DFT results

1. rhombohedral ordered In0.2Ga0.8P0.6Sb0.4 (space group No. 160): SevenNet-l3i5 (machine-learned potential) elastic constant C44 25.38 GPa, Poisson's ratio (Hill average) 0.282, Vickers hardness (empirical estimate) 4.266 GPa, longitudinal speed of sound in a polycrystal 4.387 km/s, transverse speed of sound in a polycrystal 2.419 km/s, elastic Debye temperature 274.1 K
2. CuAu-ordered CuInS2: PET-MAD-S 1.6+D3(BJ) (machine-learned potential) elastic constant C44 32.58 GPa, Poisson's ratio (Hill average) 0.360, longitudinal speed of sound in a polycrystal 4.664 km/s, transverse speed of sound in a polycrystal 2.180 km/s, elastic Debye temperature 265.5 K; vs experimental value: CuInS2 (I-42d): Debye temperature 273 K (calorimetric, low-temperature heat capacity)
3. Ti3MoRh2 (space group P4/mmm): PET-OMat-S (machine-learned potential) elastic constant C44 50.75 GPa, Poisson's ratio (Hill average) 0.366, longitudinal speed of sound in a polycrystal 5.530 km/s, transverse speed of sound in a polycrystal 2.540 km/s, elastic Debye temperature 343.8 K
4. cubic intermetallic TiVMoRu (space group No. 216): SG4 elastic constant C44 81.85 GPa, Drude plasma energy (mean over directions) 5.950 eV, resistivity times mean free path, ρλ (mean over directions) 7.500 10⁻¹⁶ Ω m², Poisson's ratio (Hill average) 0.312, longitudinal speed of sound in a polycrystal 6.519 km/s, transverse speed of sound in a polycrystal 3.409 km/s
5. BaScMg2In2 (space group P-3m1): PET-OMat-S (machine-learned potential) elastic constant C44 16.78 GPa, Poisson's ratio (Hill average) 0.241, longitudinal speed of sound in a polycrystal 3.728 km/s, transverse speed of sound in a polycrystal 2.178 km/s, elastic Debye temperature 233.1 K
6. tetragonal Au5SbSi (space group No. 123): MACE-MPA-0 (machine-learned potential) elastic constant C44 11.34 GPa, Poisson's ratio (Hill average) 0.444, longitudinal speed of sound in a polycrystal 2.906 km/s, transverse speed of sound in a polycrystal 0.922 km/s, elastic Debye temperature 116.5 K
7. SrYNO (space group P4/mmm): SevenNet-0 (machine-learned potential) elastic constant C44 61.06 GPa, Poisson's ratio (Hill average) 0.240, longitudinal speed of sound in a polycrystal 6.100 km/s, transverse speed of sound in a polycrystal 3.568 km/s, elastic Debye temperature 468.3 K
8. tetragonal Ga4Sb2SeSn (space group No. 121): SevenNet-l3i5+D3(BJ) (machine-learned potential) elastic constant C44 13.65 GPa, Poisson's ratio (Hill average) 0.395, longitudinal speed of sound in a polycrystal 3.725 km/s, transverse speed of sound in a polycrystal 1.554 km/s, elastic Debye temperature 173.3 K
9. rhombohedral sodium hafnium sulfide (NaHfS2) (space group No. 166): PET-MAD-S 1.6 (machine-learned potential) elastic constant C44 37.39 GPa, Poisson's ratio (Hill average) 0.245, longitudinal speed of sound in a polycrystal 4.444 km/s, transverse speed of sound in a polycrystal 2.583 km/s, elastic Debye temperature 318.1 K
10. Sr2AgAs (space group R-3m): MACE-MPA-0 (machine-learned potential) elastic constant C44 12.06 GPa, Poisson's ratio (Hill average) 0.331, longitudinal speed of sound in a polycrystal 3.071 km/s, transverse speed of sound in a polycrystal 1.543 km/s, elastic Debye temperature 158.8 K
11. Sc2NbB6 (space group P6/mmm): PET-OMAD-S (machine-learned potential) elastic constant C44 208.2 GPa, Poisson's ratio (Hill average) 0.124, longitudinal speed of sound in a polycrystal 9.864 km/s, transverse speed of sound in a polycrystal 6.462 km/s, elastic Debye temperature 997.8 K
12. YLiO2 (space group P63/mmc): PBEsol elastic constant C44 -1.14 GPa
13. trigonal zirconium tin oxide (ZrSn2O6) (space group No. 162): SevenNet-l3i5 (machine-learned potential) elastic constant C44 111.0 GPa, Poisson's ratio (Hill average) 0.300, longitudinal speed of sound in a polycrystal 6.884 km/s, transverse speed of sound in a polycrystal 3.680 km/s, elastic Debye temperature 524.9 K
14. NaLuTe2 (space group R-3m): PET-OMat-S (machine-learned potential) elastic constant C44 15.50 GPa, Poisson's ratio (Hill average) 0.254, longitudinal speed of sound in a polycrystal 2.989 km/s, transverse speed of sound in a polycrystal 1.716 km/s, elastic Debye temperature 180.3 K
15. cubic intermetallic LiZrRhSn (space group No. 216): LDA elastic constant C44 98.58 GPa, Poisson's ratio (Hill average) 0.282, longitudinal speed of sound in a polycrystal 5.442 km/s, transverse speed of sound in a polycrystal 2.998 km/s, elastic Debye temperature 395.2 K
16. YScAlN3 (space group P3m1): PET-OMAD-S (machine-learned potential) elastic constant C44 116.0 GPa, Poisson's ratio (Hill average) 0.250, longitudinal speed of sound in a polycrystal 8.396 km/s, transverse speed of sound in a polycrystal 4.845 km/s, elastic Debye temperature 715.7 K
17. Mg3Hg2Se5 (space group R3m): PET-OMAD-S (machine-learned potential) elastic constant C44 11.42 GPa, Poisson's ratio (Hill average) 0.379, longitudinal speed of sound in a polycrystal 3.480 km/s, transverse speed of sound in a polycrystal 1.537 km/s, elastic Debye temperature 171.8 K
18. trigonal strontium iridium rhodium oxide (SrIrRhO6) (space group No. 149): r²SCAN elastic constant C44 38.08 GPa, largest spin moment on one atom 0.843 μB
19. rhombohedral cadmium indium tin oxide (CdIn2SnO6) (space group No. 146): SevenNet-0 (machine-learned potential) elastic constant C44 42.33 GPa, Poisson's ratio (Hill average) 0.352, longitudinal speed of sound in a polycrystal 5.463 km/s, transverse speed of sound in a polycrystal 2.613 km/s, elastic Debye temperature 368.0 K
20. Mg3HgS4 (space group P-43m): LDA elastic constant C44 24.66 GPa, Poisson's ratio (Hill average) 0.378, longitudinal speed of sound in a polycrystal 4.829 km/s, transverse speed of sound in a polycrystal 2.136 km/s, elastic Debye temperature 252.8 K
21. tetragonal intermetallic MgIrZn (space group No. 107): PET-OMAD-S (machine-learned potential) elastic constant C44 84.79 GPa, Poisson's ratio (Hill average) 0.281, longitudinal speed of sound in a polycrystal 4.240 km/s, transverse speed of sound in a polycrystal 2.339 km/s, elastic Debye temperature 316.8 K
22. rhombohedral AgOTeY (space group No. 166): MACE-MPA-0 (machine-learned potential) elastic constant C44 43.43 GPa, Poisson's ratio (Hill average) 0.320, longitudinal speed of sound in a polycrystal 3.926 km/s, transverse speed of sound in a polycrystal 2.019 km/s, elastic Debye temperature 242.9 K
23. rhombohedral intermetallic KLi2Bi (space group No. 166): PET-OMAD-S+D3(BJ) (machine-learned potential) elastic constant C44 11.44 GPa, Poisson's ratio (Hill average) 0.080, longitudinal speed of sound in a polycrystal 3.205 km/s, transverse speed of sound in a polycrystal 2.166 km/s, elastic Debye temperature 238.6 K
24. rhombohedral strontium yttrium oxide (Sr3Y4O9) (space group No. 146): SevenNet-0 (machine-learned potential) elastic constant C44 32.13 GPa, Poisson's ratio (Hill average) 0.318, longitudinal speed of sound in a polycrystal 5.862 km/s, transverse speed of sound in a polycrystal 3.027 km/s, elastic Debye temperature 395.7 K
25. hexagonal intermetallic ScZn2 (space group No. 189): SevenNet-0 (machine-learned potential) (remark: doubtful: it relaxed to a cell whose proportions differ from the given one's by over 8%) elastic constant C44 23.60 GPa, Poisson's ratio (Hill average) 0.385, longitudinal speed of sound in a polycrystal 4.340 km/s, transverse speed of sound in a polycrystal 1.878 km/s, elastic Debye temperature 243.7 K
26. CuAl6Ge2 (space group P-62m): PET-OMAD-S (machine-learned potential) elastic constant C44 26.63 GPa, Poisson's ratio (Hill average) 0.359, longitudinal speed of sound in a polycrystal 5.141 km/s, transverse speed of sound in a polycrystal 2.414 km/s, elastic Debye temperature 318.4 K
27. hexagonal ordered Ta0.5Nb0.5C (space group No. 187): MACE-MPA-0 (machine-learned potential) elastic constant C44 108.4 GPa, Poisson's ratio (Hill average) 0.375, longitudinal speed of sound in a polycrystal 6.400 km/s, transverse speed of sound in a polycrystal 2.859 km/s, elastic Debye temperature 407.8 K
28. Ta3NbN2 (space group P3m1): PET-OMat-S (machine-learned potential) elastic constant C44 71.70 GPa, Poisson's ratio (Hill average) 0.352, longitudinal speed of sound in a polycrystal 5.107 km/s, transverse speed of sound in a polycrystal 2.438 km/s, elastic Debye temperature 341.7 K
29. tetragonal intermetallic Sr5Ga (space group No. 123): MACE-MPA-0 (machine-learned potential) elastic constant C44 12.16 GPa, Poisson's ratio (Hill average) 0.265, longitudinal speed of sound in a polycrystal 3.236 km/s, transverse speed of sound in a polycrystal 1.829 km/s, elastic Debye temperature 170.1 K
30. tetragonal BaFScSe2 (space group No. 123): PET-MAD-S 1.6 (machine-learned potential) elastic constant C44 33.30 GPa, Poisson's ratio (Hill average) 0.229, longitudinal speed of sound in a polycrystal 4.841 km/s, transverse speed of sound in a polycrystal 2.870 km/s, elastic Debye temperature 327.7 K
31. tetragonal ordered LuW0.5Mo0.5 (space group No. 99): PET-OMat-S (machine-learned potential) elastic constant C44 19.98 GPa, Poisson's ratio (Hill average) 0.306, longitudinal speed of sound in a polycrystal 3.130 km/s, transverse speed of sound in a polycrystal 1.656 km/s, elastic Debye temperature 197.1 K
32. tetragonal intermetallic NbRh2Al3 (space group No. 123): PET-MAD-S 1.6 (machine-learned potential) elastic constant C44 115.0 GPa, Poisson's ratio (Hill average) 0.272, longitudinal speed of sound in a polycrystal 6.266 km/s, transverse speed of sound in a polycrystal 3.505 km/s, elastic Debye temperature 477.2 K